crystal; symmetry; system; experiment; method; remark; result
monoclinic SnSi2Ge3; #8; Imm2 order; -; HSE06@PBE; -; calculated band gap 0.80 eV
tetragonal Ba2ZrS4; #139; -1% biaxial strain in the (001) plane; -; HSE06@PBE; -; calculated band gap 1.64 eV
NiAg2Cu4; I4mm; -3% biaxial strain in the (001) plane; -; optB88-vdW; -; density of electronic states g(E) within roughly 0.2 eV on either side of the Fermi level 0.373 states/eV per atom
monoclinic PdCu5; #12; -0.8% biaxial strain in the (010) plane; -; PBE; -; atomic volume 12.6 Å³/atom
tetragonal CoW2Ge3Si3; #107; -; -; optB88-vdW; -; density of electronic states g(E) within roughly 0.2 eV on either side of the Fermi level 0.261 states/eV per atom
trigonal Nb3W2Mo; #156; +1.6% uniaxial strain along [11-20]; -; LAK; -; calculated band gap 0.00 eV
rhombohedral TaW6Mo; #166; -; -; EAM (force field); -; atomic volume 16.1 Å³/atom
Pb2HfTiO6; Pmm2; +0.8% biaxial strain in the (001) plane; -; PET-MAD-S 1.6+D3(BJ) (machine-learned potential); -; "energy relative to the unstrained structure 1.338 meV/atom; average in-plane stress (σxx + σyy)/2 (tensile > 0) 1.994 GPa"
Sb2Se2Te; -; isolated sheet, +1.5% uniaxial strain in its plane, at right angles to a shortest lattice vector; -; r2SCAN+D4; -; hole conductivity effective mass (directional harmonic mean) 0.669 mₑ
trigonal CdZnS2; #156; +2% biaxial strain in the (0001) plane; -; PBEsol; -; "lowest optical phonon frequency at Γ (imaginary shown as negative) 53.73 cm^-1; one-third of the trace of the high-frequency dielectric tensor 6.178; directionally averaged long-wavelength refractive index 2.486"
tetragonal Al3P2As; #119; -; -; PBE; doubtful; CBM effective mass 0.33 mₑ
Mo3WS8; -; isolated sheet, +3.2% biaxial strain in its plane; -; PBEsol; -; calculated min. direct gap 1.409 eV
rhombohedral Bi2Se3; -; -; bulk modulus 32.9 GPa (powder, equation-of-state fit); PBE+D3(BJ); -; bulk elastic modulus 39 GPa
rhombohedral Mg5S3Se2; #160; -; -; PBE; -; "mass per unit volume 2.544 g/cm3; average nearest-neighbour interatomic distance 2.488 Å; lattice constant a 4.116 Å; cell length c 50.13 Å; ⟨dNN⟩ (Mg site, 4-fold coordination) 2.517 Å"
trigonal Ge2Y2Te5; #164; +3% biaxial strain in the (0001) plane, other dimensions held; -; HSE06@PBE; -; calculated band gap 1.24 eV
orthorhombic TiO2; #62; -; -; r2SCAN; doubtful: it includes the strain energy of another functional's geometry; energy difference ΔE vs. the rutile-type polymorph 65.11 meV/atom
Ba2SnTiO6; Fm-3m; at 5 GPa; -; r2SCAN; -; atomic volume 13.1 Å³/atom
trigonal InAl2Sb3; #156; -; -; r2SCAN; -; atomic volume 31.3 Å³/atom
monoclinic Ge3Si5; #8; +3% uniaxial strain along [100]; -; Tersoff (force field); -; atomic volume 21.3 Å³/atom
monoclinic HfPtSe4; #10; +1.6% biaxial strain in the (100) plane; -; r2SCAN+rVV10; -; calculated band gap 0.15 eV
MnPt; P4/mmm; +3% biaxial strain in the (001) plane, other dimensions held; unstrained MnPt (P4/mmm): ordered moment 4.3 μB (for Mn, neutron diffraction); RPBE; doubtful: the run may have ended in a false, metastable or unconverged electronic or spin state; "density of electronic states g(E) within roughly 0.4 eV on either side of the Fermi level 0.485 states/eV per atom; maximum spin magnetic moment on a single atom 3.603 Bohr magnetons"
trigonal Ge2S3Se; #156; -; -; vdW-DF-C09; -; density of electronic states g(E) within roughly 0.2 eV on either side of the Fermi level 0.146 states/eV per atom
tetragonal PtHg2; #123; +3% uniaxial strain along [110], other dimensions held; -; PBEsol; -; "density of electronic states g(E) within roughly 0.2 eV on either side of the Fermi level 0.337 states/eV per atom; mean Fermi velocity ⟨vF⟩ 9.140 10⁵ m/s; uniaxial stress (+ tensile, − compressive) 2.900 GPa"
orthorhombic Ga2CuSn; #25; -; -; r2SCAN; -; calculated band gap 0.00 eV